In4BP5 (space group Cm) (-2% biaxial strain in the (001) plane) was studied in GFN1-xTB (tight binding), where its average volume per atom equals 22.7 Å^3/atom.

Within DFT (PBEsol), HfW (space group Pm-3m) is found to have an average volume per atom of 17.9 Å^3/atom.

PdO2 (space group P42/mnm) was studied in DFT (PBE), where its average volume per atom equals 11.2 Å^3/atom.

K (space group Fm-3m) was studied in PET-OMat-S (machine-learned potential), where its average volume per atom equals 73.6 Å^3/atom. Measurements on K (Im-3m) find a volume of 75.62 Å³/atom (diffraction).

Within DFT (PBE), HfC (space group P63mc) is found to have an average volume per atom of 15.7 Å^3/atom.

Within DFT (PBEsol), FePtPdNi (space group Pmmm) (+1.5% biaxial strain in the (010) plane) is found to have an average volume per atom of 13.2 Å^3/atom.

tetragonal HfO₆Pb₂Zr (space group No. 87) was studied in SevenNet-l3i5 (machine-learned potential), where its average volume per atom equals 14.4 Å^3/atom.

tetragonal Ba₂O₆TiZr (space group No. 123) (under uniaxial strain of +1% in the [001] direction) was studied in PET-OMat-S (machine-learned potential), where its average volume per atom equals 14.3 Å^3/atom.

Within PBE+D3(BJ), RbLaAsCl (space group R3m) is found to have an average volume per atom of 33.4 Å^3/atom.

fluorite zirconia (at 12 GPa) was studied in MACE-MPA-0 (machine-learned potential), where its average volume per atom equals 10.9 Å^3/atom. In the lab, ZrO2 (Fm-3m) at ambient pressure shows a volume of 10.99 Å³/atom (diffraction).

Within DFT (PBE), NbGeC2 (space group P63mc) (at 6 GPa) is found to have an average volume per atom of 13.0 Å^3/atom.

monoclinic Mo₅N₆Ti (space group No. 12) was studied in DFT (PBEsol), where its average volume per atom equals 9.7 Å^3/atom.

Within DFT (PBE), Al6P3As2Sb (space group P3m1) is found to have an average volume per atom of 23.1 Å^3/atom.

HfZrSi2O8 (space group Pmm2) was studied in PET-OMat-S (machine-learned potential), where its average volume per atom equals 12.1 Å^3/atom.

orthorhombic Ni₂O₄Zn (space group No. 63) was studied in PET-OMat-S (machine-learned potential) (remark: not the ground state), where its average volume per atom equals 9.4 Å^3/atom.

Within SevenNet-0 (machine-learned potential), HfW2TiSi4 (space group Pm) is found to have an average volume per atom of 15.1 Å^3/atom.